PBE predicts that a (11-20)-oriented LuHf2Zr surface [P-6m2] (4.8 Å slab) has a density of electronic states g(E) within roughly 0.2 eV on either side of the Fermi level of 1.499 states/eV per atom. r²SCAN gives bromine substituting for tellurium in hexagonal CdTe (1-in-18 replacement) (remark: doubtful: it includes the strain energy of another functional's geometry) an energy of substitution of 0.62 eV. PBE gives a (110)-oriented TiRuNiAl surface [P4mm] (8.7 Å slab) a surface energy γ of 1.85 J/m². PBE gives the (11-20) surface of CaCd2P2 [P-3m1] (8.5 Å film) a calculated minimum direct energy gap of 0.743 eV. Experiment gives bulk CaCd2P2 (P-3m1) a band gap of 1.58 eV (powder, photoluminescence). PBE+D3(BJ) gives a sheet of Hf2Zr2S5Se3 [Cm] (2 layers) an ionization potential (IP) of 5.82 eV. PBEsol predicts that a neutral germanium-on-silicon antisite in Ge2SiN4 [P21/m] (cell size N_atoms = 28) has a mean outward displacement of first-shell atoms from the defect site of 0.078 Å and a maximum host-atom displacement Δr_max of 0.093 Å. SevenNet-0+D3(BJ) (machine-learned potential) gives HfNI [R-3m] a formation enthalpy of -1.69 eV/atom. revPBE predicts that bismuth substituting for tungsten in a sheet of WTe2 (-0.75% in-plane biaxial strain, 8.33% Bi doping) has an E_vac − E_F of 4.25 eV.